First-principles data

Formula & Symmetry & Case & Functional & Result & experimental value \\
\hline
MgZn3O4 & Pmm2 & - & GW (G₀W₀@PBEsol) & calculated direct band gap 2.284 eV & MgZn3O4 (alloy, P63mc): band gap = 3.83 eV (film, optical absorption) \\
Y₅Co₄Si₆ & Immm & - & DFT-PBE & magnetic moment 0.00 μ_B/atom & - \\
Ge₂N₂O & Cmc2₁ & +2.4% biaxial strain in the (100) plane & DFT-PBE & volume 14.9 A^3/atom & unstrained Ge2N2O (Cmc21): volume = 13.68 Å³/atom (diffraction) \\
YTaSe₄ & P6̄m2 & on the lattice of InTaSe4 & r²SCAN+D3(BJ) & DOS within ~0.2 eV of E_F 1.008 states/eV per atom & - \\